r²SCAN+rVV10 predicts that B3 CaS has a calculated minimum direct band gap of 4.13 eV. In the lab, CaS (phase not stated) shows a smallest direct gap of 5.34 eV (2 K, at X).

r²SCAN+rVV10 predicts that Li₃InCl₆ in #1 has a mass density of 2.92 g/cc, a decomposition energy ΔE_d (compound minus competing phases) of 24 meV atom⁻¹ and a cohesive energy E_c of 3.37 eV per atom.

r²SCAN gives Sc₄ZnGa in #187 (NM calculation) a calculated energy gap of 0.00 eV.

r²SCAN+U gives NiCoCl₄ in #10 a mean atomic volume of 19.9 Å³ per atom.

GGA-PBEsol gives V₂CrP₃ in #182 a mass density of 5.46 g/cc and a Fermi-level density of states of 0.51 per eV per atom.

r²SCAN gives Ag2BaS2 in P-3m1 a mean atomic volume of 24.1 Å³ per atom. In experiments on Ag2BaS2 (P-3m1), the volume is 23.97 Å³/atom (diffraction).

GGA-PBE predicts that ScNiBe₂ in #63 has a net magnetic moment μ of 0.00 μB/atom.

r²SCAN+U predicts that FeCrF₆ in #74 has a formation energy of -2.82 eV per atom.

PBEsol+DMFT at 600 K, paramagnetic predicts that Mn₂VO₄ in #74 (double counting: following, kelvin: 600) has a paramagnetic DFT+DMFT gap of 1.0 eV, a largest PM-state long-lived site magnetic moment along one axis calculated with DMFT of 4.8 μB and a largest DMFT instantaneous on-site magnetic moment (z component) of 4.83 μB.

r²SCAN+rVV10 predicts that CaCuP in #194 has a net magnetic moment μ of 0.00 μB/atom.

r²SCAN predicts that Tl3SnS4 in I-43m has a net magnetic moment μ of 0.00 μB/atom.

r²SCAN+U gives Li₂MgMn₃O₈ in #166 (remark: the magnetic order is undecided) a net magnetic moment μ of 0.00 μB/atom. As measured, Li2MgMn3O8 (P4332) has a net moment of 0.643 μB/atom (roughly, at 1.8 K, by magnetisation measurements, on a polycrystal).

r²SCAN+U predicts that MnThNb2O8 in C2 has a largest local moment of 4.39 μB, a J_s of 0.00 T and a lowest energy among non-FM spin configurations, referenced to FM of -1 meV per magnetic atom.

r²SCAN gives KUOsO₆ in #129 a calculated minimum direct band gap of 0.35 eV.

GGA-PBE gives alpha-NaMnO2 in C2/m a mass density of 4.05 g/cc, a decomposition energy ΔE_d (compound minus competing phases) of -49 meV atom⁻¹ and a cohesive energy E_c of 4.53 eV per atom. Measurements on NaMnO2 (β, Pmmn) find a density of 4.2 g/cm³.

GGA-PBE gives Sr₂SbF₇ in #15 a formation energy of -3.27 eV per atom.

r²SCAN+rVV10 predicts that Rb₂ZnF₄ in #62 has a mass density of 4.06 g/cc, a decomposition energy ΔE_d (compound minus competing phases) of 83 meV atom⁻¹ and a cohesive energy E_c of 3.80 eV per atom.

r²SCAN+U predicts that LaBeFeO₄ in #173 has a formation energy of -2.70 eV per atom.

r²SCAN gives Tl₄BaSI₄ in #87 a mean atomic volume of 41.6 Å³ per atom.

GGA-PBE gives YCCl in #12 a mean atomic volume of 22.1 Å³ per atom.

r²SCAN gives K₂HgPdF₆ in #225 a mass density of 4.88 g/cc, a decomposition energy ΔE_d (compound minus competing phases) of 52 meV atom⁻¹ and a cohesive energy E_c of 3.26 eV per atom.

r²SCAN+rVV10 gives Cu₂TeS₃ in #8 a mass density of 5.01 g/cc, a decomposition energy ΔE_d (compound minus competing phases) of 53 meV atom⁻¹ and a cohesive energy E_c of 3.48 eV per atom.

r²SCAN+rVV10 predicts that CuS₂Cl₆ in #2 has a mass density of 2.65 g/cc, a decomposition energy ΔE_d (compound minus competing phases) of 27 meV atom⁻¹ and a cohesive energy E_c of 2.47 eV per atom.

the learned potential PET-OMATPES, at its own relaxed structure and not DFT's predicts that V₃W₂Os₃ in #25 has a MLIP-relaxed volume of 14.43 Å³ per atom, an E_f (MLIP) of -0.202 eV per atom and an energy relative to competing phases (MLIP) of 48 meV atom⁻¹.